Computed values

When rutile SnO2 (space group P42/mnm) is calculated with DFT-HSE06, the theoretical bandgap energy is 2.93 eV. In experiments on it, the band gap is 3.5 eV (rutile). When CsNaPbF6 (space group P312) is calculated with CAM-B3LYP, the theoretical lowest direct bandgap is 8.946 eV. When InGaSTe (space group P-3m1) (-1.5% biaxial strain parallel to (0001), zero out-of-plane strain) is calculated with r2SCAN+D3(BJ), the strain-induced change in total energy is 3.871 meV/atom and the mean biaxial stress (tension positive) is -1.523 GPa. We ran DFT-HSE06 on potassium wolframate (space group Fd-3m) and found that its theoretical bandgap energy is 6.53 eV. We ran mBEEF on caesium azide (space group R-3m) and found that its theoretical bandgap energy is 3.88 eV. When CdHg2ZnTe3S (space group Cm) is calculated with DFT-PBEsol, the volume is 30.2 A^3/atom. We ran SevenNet-l3i5 (machine-learned potential) on ScIr2Ga (space group Fm-3m) and found that its lowest zone-center optical phonon frequency (negative if imaginary) is 108.3 cm-1. When IrAl7 (space group Cmmm) is calculated with PET-MAD-S 1.6 (machine-learned potential), the bulk modulus B is 116 GPa. We ran SevenNet-0 (machine-learned potential) on Au2PdIn (space group I-4m2) and found that its bulk modulus B is 128 GPa. When AgB (space group P-3m1) (at the lattice parameters of PtB) is calculated with DFT-r2SCAN, the ⟨dNN⟩ is 1.949 angstrom and the average of the 4 shortest interatomic distances from the Ag site is 2.338 angstrom. We ran SCAN on SnGeSSe3 (space group P3m1) (remark: doubtful: the gap is so narrow that the bands may be inverted) and found that its reciprocal of the direction-averaged inverse hole effective mass is 0.432 mₑ. We ran DFT-r2SCAN on RbKMgH4 (space group I4mm) (remark: without LO-TO splitting) and found that its ω_max(Γ) is 1105 cm-1. When Ti2MoSn (space group Ama2) is calculated with r2SCAN+SOC, the theoretical bandgap energy is 0.00 eV. When TaCu2In (space group Fm-3m) (+3% biaxial strain in the (110) plane) is calculated with PET-OMat-S (machine-learned potential), the volume is 16.1 A^3/atom. When LiO8 (space group C2) ((001) in-plane biaxial strain of -0.8%) is calculated with DFT-r2SCAN, the unit-cell parameter a is 7.661 angstrom, the unit-cell edge length b is 5.964 angstrom, the lattice constant c is 4.976 angstrom, the density is 2.488 g/cm3 and the lattice strain Δd/d0 of the (001) planes is 0.200 %. When PbGe3Si (space group Imm2) (+3% uniaxial strain along [010]) is calculated with DFT-r2SCAN, the first-shell Ge bond distance (max.) is 2.690 angstrom and the mean ε_trans is -0.753 %. When Na2TlBiI4Br2 (space group P1) is calculated with vdW-DF-C09 (remark: doubtful: it includes the strain energy of another functional's geometry), the formation enthalpy is -1.23 eV/atom. We ran DFT-r2SCAN on SC16 gallium monoarsenide and found that its volume is 21.1 A^3/atom. When GaAs (F-43m) is measured, the volume is 22.59 Å³/atom (diffraction). We ran PBEsol+D3(BJ) on NaLuO2 (space group P63/mmc) (+2% uniaxial strain along [1-100]) and found that its relative permittivity εr (electronic contribution, averaged over directions) is 3.731 and its orientationally averaged refractive index in the long-wavelength limit is 1.931. When SrTa2O6 (space group P-31m) is calculated with N12-SX, the theoretical bandgap energy is 6.18 eV. Measurements on SrTa2O6 (phase not stated) find a band gap of 4.4 eV (powder). When In3Al2SbSe6 (space group C2/m) is calculated with DFT-HSE06, the theoretical lowest direct bandgap is 0.659 eV. When RbBrF2 (space group R-3m) is calculated with SevenNet-l3i5 (machine-learned potential) (remark: doubtful: it relaxed to a cell whose proportions differ from the given one's by over 8%; without LO-TO splitting), the ω_max(Γ) is 365 cm-1. When BaBiBS4 (space group C2/m) is calculated with DFT (LDA), the volume is 22.9 A^3/atom. Measurements on it find a volume of 24.76 Å³/atom (293 K, diffraction). When Nb2W5 (space group R-3m) ((0001) in-plane biaxial strain of +1%) is calculated with PET-MAD-S 1.6 (machine-learned potential), the volume is 16.7 A^3/atom.